DFT results

| Crystal | Space group | System | Theory | Calculated E$_{g}$^dir [eV] | measured |
|---|---|---|---|---|---|
| (100) orthorhombic hafnium oxide surface | Pmn2$_{1}$ | 3.4 Å thick film | HSE12s | 5.896 | bulk HfO2 (monoclinic, P21/c): smallest direct gap = 5.61 eV (powder, 300 K, diffuse reflectance) |
| RbKNaSb | F-43m | (110) surface, 11.5 Å film | HSE06 | 0.800 | - |